r2SCAN shifted to the HSE06 gap gives RbTbP4O12 in P21/c a long-wavelength index of refraction of 1.61, an ε<sub>inf</sub> of 2.59, a refractive index at 589 nm of 1.62, a long-wavelength Δn of 0.009, a birefringence at 589 nm of 0.010 and an Abbe number V<sub>d</sub> of 80.
r2SCAN shifted to the HSE06 gap with spin–orbit coupling gives Ba2Pb in Pnma a long-wavelength index of refraction of 4.39, an ε<sub>inf</sub> of 19.3, a refractive index at 589 nm of 3.20, a long-wavelength Δn of 0.298, a birefringence at 589 nm of 0.277 and an optical absorption edge at 1 μm⁻¹ (direct transitions only) of 0.33 eV.
r2SCAN shifted to the HSE06 gap with spin–orbit coupling predicts that NaBiWMoO<sub>8</sub> in I-4 has a long-wavelength index of refraction of 2.23, an ε<sub>inf</sub> of 4.98, a refractive index at 589 nm of 2.32, a long-wavelength Δn of 0.060, a birefringence at 589 nm of 0.072 and an Abbe number V<sub>d</sub> of 18.
r2SCAN+U+rVV10 shifted to the HSE06 gap gives KHgCrCl<sub>6</sub> in P-31c a long-wavelength index of refraction of 1.83, an ε<sub>inf</sub> of 3.33, a refractive index at 589 nm of 1.87, a long-wavelength Δn of 0.058, a birefringence at 589 nm of 0.068 and an Abbe number V<sub>d</sub> of 23.
r2SCAN shifted to the HSE06 gap gives LiHC<sub>2</sub>O<sub>2</sub> in P-1 a long-wavelength index of refraction of 1.69, an ε<sub>inf</sub> of 2.86, a refractive index at 589 nm of 1.73, a long-wavelength Δn of 0.405, a birefringence at 589 nm of 0.455 and an Abbe number V<sub>d</sub> of 24.
r2SCAN shifted to the HSE06 gap gives Sr4Nb2O9 in P63/m a long-wavelength index of refraction of 1.90, an ε<sub>inf</sub> of 3.62, a refractive index at 589 nm of 1.94, a long-wavelength Δn of 0.089, a birefringence at 589 nm of 0.097 and an Abbe number V<sub>d</sub> of 37.
r2SCAN+rVV10 shifted to the HSE06 gap predicts that C<sub>10</sub>H<sub>22</sub>O<sub>2</sub>Sn in P-1 has a long-wavelength index of refraction of 1.66, an ε<sub>inf</sub> of 2.75, a refractive index at 589 nm of 1.68, a long-wavelength Δn of 0.032, a birefringence at 589 nm of 0.038 and an Abbe number V<sub>d</sub> of 35.
r2SCAN+rVV10 shifted to the HSE06 gap predicts that RbKSiTeS<sub>2</sub> in C2/m has a long-wavelength index of refraction of 1.99, an ε<sub>inf</sub> of 3.96, a refractive index at 589 nm of 2.07, a long-wavelength Δn of 0.197, a birefringence at 589 nm of 0.248 and an Abbe number V<sub>d</sub> of 17.
r2SCAN+U shifted to the HSE06 gap gives Li2CdMnF6 in R3 a long-wavelength index of refraction of 1.50, an ε<sub>inf</sub> of 2.25, a refractive index at 589 nm of 1.51, a long-wavelength Δn of 0.011, a birefringence at 589 nm of 0.012 and an Abbe number V<sub>d</sub> of 70.
r2SCAN shifted to the HSE06 gap with spin–orbit coupling gives Cs2AgBiI6 in Fm-3m a long-wavelength index of refraction of 2.55, an ε<sub>inf</sub> of 6.52, a refractive index at 589 nm of 4.23, an optical absorption edge at 1 μm⁻¹ (direct transitions only) of 1.87 eV, a theoretical blueshift of the absorption onset from the bandgap of 0.72 eV and an optical absorption edge at 10 μm⁻¹ (direct transitions only) of 2.04 eV.
r2SCAN shifted to the HSE06 gap predicts that Na<sub>4</sub>OsN<sub>3</sub> in Cc has a long-wavelength index of refraction of 2.09, an ε<sub>inf</sub> of 4.36, a refractive index at 589 nm of 2.03, a long-wavelength Δn of 0.265, a birefringence at 589 nm of 0.372 and an optical absorption edge at 1 μm⁻¹ (direct transitions only) of 1.79 eV.
r2SCAN+rVV10 shifted to the HSE06 gap predicts that Na<sub>4</sub>SrAs<sub>2</sub> in R-3m has a long-wavelength index of refraction of 2.76, an ε<sub>inf</sub> of 7.61, a refractive index at 589 nm of 3.23, a long-wavelength Δn of 0.110, a birefringence at 589 nm of 0.077 and an optical absorption edge at 1 μm⁻¹ (direct transitions only) of 1.23 eV.
r2SCAN shifted to the HSE06 gap gives AlTaO<sub>4</sub> (aluminium tantalate) in Cmmm a long-wavelength index of refraction of 2.04, an ε<sub>inf</sub> of 4.15, a refractive index at 589 nm of 2.08, a long-wavelength Δn of 0.154, a birefringence at 589 nm of 0.164 and an Abbe number V<sub>d</sub> of 35.
r2SCAN+rVV10 shifted to the HSE06 gap gives Fr<sub>2</sub>Tl<sub>3</sub>Br<sub>5</sub> in C2/m a long-wavelength index of refraction of 1.93, an ε<sub>inf</sub> of 3.73, a refractive index at 589 nm of 2.00, a long-wavelength Δn of 0.070, a birefringence at 589 nm of 0.084 and an Abbe number V<sub>d</sub> of 18.
r2SCAN+rVV10 shifted to the HSE06 gap gives Cs2BeSe2 in Cmmm a long-wavelength index of refraction of 1.95, an ε<sub>inf</sub> of 3.81, a refractive index at 589 nm of 2.03, a long-wavelength Δn of 0.203, a birefringence at 589 nm of 0.246 and an Abbe number V<sub>d</sub> of 18.
r2SCAN+rVV10 shifted to the HSE06 gap gives C<sub>9</sub>H<sub>19</sub>NO<sub>7</sub> in P1 a long-wavelength index of refraction of 1.57, an ε<sub>inf</sub> of 2.46, a refractive index at 589 nm of 1.58, a long-wavelength Δn of 0.056, a birefringence at 589 nm of 0.059 and an Abbe number V<sub>d</sub> of 71.
r2SCAN shifted to the HSE06 gap predicts that devitrite (Na<sub>2</sub>Ca<sub>3</sub>Si<sub>6</sub>O<sub>16</sub>) has a long-wavelength index of refraction of 1.57, an ε<sub>inf</sub> of 2.46, a refractive index at 589 nm of 1.58, a long-wavelength Δn of 0.009, a birefringence at 589 nm of 0.009 and an Abbe number V<sub>d</sub> of 70. In experiments on it, the refractive index is 1.579 (devitrite, at 589 nm, greatest principal value).
r2SCAN shifted to the HSE06 gap predicts that ilmenite-type magnesium metasilicate has a long-wavelength index of refraction of 1.70, an ε<sub>inf</sub> of 2.88, a refractive index at 589 nm of 1.71, a long-wavelength Δn of 0.011, a birefringence at 589 nm of 0.011 and an Abbe number V<sub>d</sub> of 95. In experiments on MgSiO3 (Pbca), the electronic permittivity is 2.69 (along b, 60 K, polarised infrared reflectance). In experiments on MgSiO3 (enstatite, Pbca), the size of the birefringence is 0.01 (at 589 nm). In experiments on MgSiO3 (phase not stated), the refractive index is 1.65 (at 589 nm).
r2SCAN shifted to the HSE06 gap predicts that FrY<sub>3</sub>F<sub>10</sub> in Fm-3m has a long-wavelength index of refraction of 1.57, an ε<sub>inf</sub> of 2.46, a refractive index at 589 nm of 1.58, an Abbe number V<sub>d</sub> of 94, an optical absorption edge at 1 μm⁻¹ (direct transitions only) of 9.21 eV and a theoretical blueshift of the absorption onset from the bandgap of 0.07 eV.
r2SCAN+rVV10 shifted to the HSE06 gap gives K<sub>4</sub>SiS<sub>4</sub> in P4<sub>2</sub>/nmc a long-wavelength index of refraction of 1.86, an ε<sub>inf</sub> of 3.46, a refractive index at 589 nm of 1.91, a long-wavelength Δn of 0.006, a birefringence at 589 nm of 0.007 and an Abbe number V<sub>d</sub> of 24.
r2SCAN+rVV10 shifted to the HSE06 gap predicts that Cs3Rb2TlCl6 in C2/m has a long-wavelength index of refraction of 1.65, an ε<sub>inf</sub> of 2.71, a refractive index at 589 nm of 1.67, a long-wavelength Δn of 0.004, a birefringence at 589 nm of 0.004 and an Abbe number V<sub>d</sub> of 36.
r2SCAN+rVV10 shifted to the HSE06 gap predicts that Sn<sub>2</sub>SeBrCl in P2/c has a long-wavelength index of refraction of 2.70, an ε<sub>inf</sub> of 7.29, a refractive index at 589 nm of 3.13, a long-wavelength Δn of 0.315, a birefringence at 589 nm of 0.519 and an optical absorption edge at 1 μm⁻¹ (direct transitions only) of 1.76 eV.
r2SCAN shifted to the HSE06 gap gives Mg<sub>3</sub>Si<sub>9</sub>B<sub>36</sub>C in R3m a long-wavelength index of refraction of 2.97, an ε<sub>inf</sub> of 8.84, a refractive index at 589 nm of 3.25, a long-wavelength Δn of 0.068, a birefringence at 589 nm of 0.131 and an optical absorption edge at 1 μm⁻¹ (direct transitions only) of 2.17 eV.
r2SCAN+rVV10 shifted to the HSE06 gap gives CH<sub>3</sub>EuO<sub>7</sub>S in P4<sub>3</sub> a long-wavelength index of refraction of 1.75, an ε<sub>inf</sub> of 3.05, a refractive index at 589 nm of 1.86, a long-wavelength Δn of 0.045, a birefringence at 589 nm of 0.061 and an Abbe number V<sub>d</sub> of 4.4.
r2SCAN+rVV10 shifted to the HSE06 gap predicts that C21H12OS2 in P2/c has a long-wavelength index of refraction of 2.14, an ε<sub>inf</sub> of 4.57, a refractive index at 589 nm of 2.15, a long-wavelength Δn of 0.962, a birefringence at 589 nm of 0.950 and an optical absorption edge at 1 μm⁻¹ (direct transitions only) of 1.53 eV.
r2SCAN shifted to the HSE06 gap predicts that NaAlUO<sub>5</sub> in C2/c has a long-wavelength index of refraction of 1.88, an ε<sub>inf</sub> of 3.55, a refractive index at 589 nm of 1.93, a long-wavelength Δn of 0.052, a birefringence at 589 nm of 0.065 and an Abbe number V<sub>d</sub> of 25.
r2SCAN+rVV10 shifted to the HSE06 gap predicts that CdB<sub>12</sub>H<sub>12</sub> in Cc has a long-wavelength index of refraction of 1.92, an ε<sub>inf</sub> of 3.68, a refractive index at 589 nm of 1.96, a long-wavelength Δn of 0.072, a birefringence at 589 nm of 0.084 and an Abbe number V<sub>d</sub> of 32.
r2SCAN shifted to the HSE06 gap predicts that Tl<sub>2</sub>CaPbO<sub>6</sub> in R3 has a long-wavelength index of refraction of 2.35, an ε<sub>inf</sub> of 5.51, a refractive index at 589 nm of 2.70, a long-wavelength Δn of 0.083, a birefringence at 589 nm of 0.146 and an optical absorption edge at 1 μm⁻¹ (direct transitions only) of 1.81 eV.
r2SCAN+rVV10 shifted to the HSE06 gap gives CaN<sub>2</sub>F<sub>2</sub> in C2/m a long-wavelength index of refraction of 1.40, an ε<sub>inf</sub> of 1.97, a refractive index at 589 nm of 1.41, a long-wavelength Δn of 0.109, a birefringence at 589 nm of 0.112 and an Abbe number V<sub>d</sub> of 91.
r2SCAN+rVV10 shifted to the HSE06 gap gives Sr<sub>6</sub>N<sub>3</sub>HI<sub>2</sub> in P-3m1 a long-wavelength index of refraction of 2.22, an ε<sub>inf</sub> of 4.92, a refractive index at 589 nm of 2.37, a long-wavelength Δn of 0.064, a birefringence at 589 nm of 0.090 and an Abbe number V<sub>d</sub> of 9.4.
r2SCAN shifted to the HSE06 gap gives NaNb<sub>2</sub>O<sub>4</sub>(PO<sub>4</sub>) in P2<sub>1</sub>2<sub>1</sub>2<sub>1</sub> a long-wavelength index of refraction of 1.95, an ε<sub>inf</sub> of 3.80, a refractive index at 589 nm of 2.01, a long-wavelength Δn of 0.085, a birefringence at 589 nm of 0.098 and an Abbe number V<sub>d</sub> of 22.
r2SCAN+U shifted to the HSE06 gap predicts that W4O4(PO4)5 in Cc has a long-wavelength index of refraction of 1.89, an ε<sub>inf</sub> of 3.57, a refractive index at 589 nm of 1.95, a long-wavelength Δn of 0.060, a birefringence at 589 nm of 0.072 and an optical absorption edge at 1 μm⁻¹ (direct transitions only) of 1.30 eV.